Calculated properties

Calculations on LiLa2FeO6 in #148 (under uniaxial strain of +0.75% in the [0001] direction) with HSE06 (remark: not the ground state) yield a calculated E_gap of 2.70 eV.
Calculations on MgNi2Te3 in P6322 with WC yield a calculated E_gap of 0.00 eV.
Calculations on ScNiNS in #123 with PBEsol yield a calculated E_gap of 0.00 eV.
Calculations on Cd4Ag4Bi3Sb in #107 with HSE06 yield a calculated E_gap of 0.00 eV.
With PBEsol, we obtain for Sc3Zr2N4 in #166 a calculated E_gap of 0.00 eV.
Calculations on Ti2Ru2Co2ZnAl in P-4m2 with r2SCAN+rVV10 yield a calculated E_gap of 0.00 eV.
Calculations on indium monosulfide in #92 with r2SCAN yield a calculated E_gap of 2.44 eV. In the lab, InS (Pnnm) shows a band gap of 1.9 eV (single crystal, 300 K, optical measurements).
Calculations on Ir3B2 in #74 (ε = -1.5% along [001], all other strain components zero) with r2SCAN yield a calculated E_gap of 0.00 eV.
Calculations on ZrTiPd2Cu2Al2 in #115 (under uniaxial strain of +0.75% in the [001] direction) with HSE06 yield a calculated E_gap of 0.00 eV.
With mBEEF, we obtain for chalcopyrite copper aluminum disulfide (+6.75% shear deformation between [100] and [001]) a calculated E_gap of 2.39 eV. In the lab, unstrained CuAlS2 (I-42d) shows a band gap of 3.49 eV (300 K, optical).
With HSE06, we obtain for Hf2ZrCo in #36 a calculated E_gap of 0.00 eV.
With HSE06, we obtain for Mg3ZnN2O in #123 a calculated E_gap of 1.35 eV.